hexagonal InAs in P6_3/mmc was studied in HSE12s, where its volume equals 22.9 Å³/atom. Measurements on InAs (F-43m) find a volume of 27.79 Å³/atom (diffraction). Within DFT-r2SCAN, tetragonal In5Co4Fe in P4/mmm (remark: doubtful) is found to have a volume of 15.5 Å³/atom. Within DFT-PBEsol, rhombohedral SnGa2ZnO6 in R3 is found to have a volume of 10.5 Å³/atom. Within DFT-r2SCAN, monoclinic Mo3Ta4 in C2/m ((001) biaxial strain, ε = +1%) is found to have a volume of 17.1 Å³/atom. orthorhombic Al6Ag2NiMo in Amm2 was studied in PET-MAD-S 1.6 (machine-learned potential), where its volume equals 15.0 Å³/atom. Within MACE-MPA-0 (machine-learned potential), monoclinic GaTl2Cs3O6 in C2/m is found to have a volume of 17.8 Å³/atom. Within DFT-PBEsol, trigonal Sn2PdPt3Y2 in P3m1 is found to have a volume of 19.7 Å³/atom. Within r²SCAN+rVV10, trigonal CSe2 in P-3m1 is found to have a volume of 16.8 Å³/atom. monoclinic HfZn4GeO8 in C2/m was studied in DFT-PBEsol, where its volume equals 11.1 Å³/atom. Within DFT-r2SCAN, hexagonal ZnSrOTe in P6_3mc is found to have a volume of 23.6 Å³/atom. Within DFT-PBEsol, Ti4Co2CuIn4 in P2/m is found to have a volume of 16.7 Å³/atom. Within PET-OMat-S (machine-learned potential), orthorhombic Ni4RhFe in Amm2 ((001) biaxial strain, ε = -1%) is found to have a volume of 11.4 Å³/atom. orthorhombic TaYO4 in Cmc2_1 was studied in DFT-r2SCAN, where its volume equals 13.2 Å³/atom. In the lab, TaYO4 (P2/c) shows a volume of 12.22 Å³/atom (diffraction). Within DFT-PBEsol, LiTiSe2 in R-3m is found to have a volume of 17.8 Å³/atom. Within DFT-PBEsol, monoclinic LaY3Ge2Mo2O16 in C2 ((010) biaxial strain, ε = +1.5%) is found to have a volume of 12.3 Å³/atom. Within DFT-r2SCAN, Al4Se4TeS in Pmm2 (+1.5% biaxial strain in the (100) plane) is found to have a volume of 28.8 Å³/atom.